formula	space group	case	observed	functional	remark	mean atomic volume [Å3/atom]
AuAg₃Se₂	R32	-1% uniaxial strain along [11-20]	unstrained AuAg3Se2 (I4132): volume = 20.52 Å³/atom (diffraction)	r2SCAN+SOC	-	22.2
AlHfSr₂O₆	Fm3̄m	-	-	MACE-MPA-0 (machine-learned potential)	-	12.6
As₂Sb₂S₃	R3̄m	-	-	DFT (LDA)	-	21.5
Pt3Al	I4/mcm	-	-	r2SCAN-L	-	15.1
Zr₂CN₄	P3̄m1	-	-	DFT-PBEsol	-	12.4
MnWNbTa	Imm2	-	-	r2SCAN+rVV10	-	15.5
Ti4GaSn	P-6m2	-3% biaxial strain in the (11-20) plane	-	DFT-PBEsol	-	16.0
Ga₂InN₃	Imm2	at 5 GPa	-	DFT-PBEsol	-	12.3
Na2Ge2O5	C2/m	-	-	DFT-r2SCAN	-	13.0
TlK₂AsCl₆	R3	+0.8% biaxial strain in the (11-20) plane	-	DFT-HSE06	-	32.6
L12 AlCu₃	Pm3̄m	-	-	rMS-RPBEl	-	12.2
CuPdYMg	F4̄3m	-	-	MS2	-	18.4
Rh₂FeTa	P4/mmm	-	-	HISS	doubtful: it relaxed to a cell whose proportions differ from the given one's by over 8%	14.3
AlSc₃N	Pm3̄m	-	-	PET-OMat-S (machine-learned potential)	-	17.3
Mo₅Ta₃	Fmmm	-	-	r2SCAN+SOC	-	16.4
MgTe	R3̄m	-	MgTe (P63mc): volume = 33.00 Å³/atom (diffraction)	r2SCAN+D3(BJ)	-	32.8
In₂Te₃	I4₁md	-	In2Te3 (F-43m): volume = 35.18 Å³/atom (diffraction)	DFT-PBEsol	-	40.7
AlZn₂AuY₄	R3̄m	-	-	DFT-PBEsol	-	22.2
Cu₃Mg₂As	R3̄m	-	-	DFT-PBEsol	-	14.7
ordered Hf₀.₇₅Ti₀.₂₅N	Pmmm	-	-	DFT-r2SCAN	-	11.2
Sn₂CdZnSb₄	I4̄	-	-	DFT-HSE06	-	33.3
VRu2	Immm	+1.6% biaxial strain in the (100) plane	-	OFR2	-	13.6
ordered Mg₀.₂₅Cd₀.₇₅Se	C2/m	-	-	DFT-r2SCAN	-	22.4
ScCl₃	R3̄	-	volume = 26.11 Å³/atom (293 K, diffraction)	rVV10	-	25.7
YLaO₄	Cm	-	-	DFT-HSE06	-	14.1
AlPt₃Hf₂	R3̄m	-	-	DFT-HSE06	-	16.8
GeCu	P6₃/mmc	-	-	DFT-PBEsol	-	15.0
Sn₂Ca₃SrO₈	Pm	-	-	DFT-PBEsol	-	13.3
CrB-type NbB	-	-	volume = 11.39 Å³/atom (diffraction)	optB86b-vdW	-	11.4
K2SO3	P-3m1	-	-	DFT-r2SCAN	-	17.7
V5Pd	Cmmm	at 4.5 GPa	-	MACE-MPA-0 (machine-learned potential)	-	13.3
Ga2SeS4	C2/m	-	-	MACE-MPA-0+D3(BJ) (machine-learned potential)	-	22.4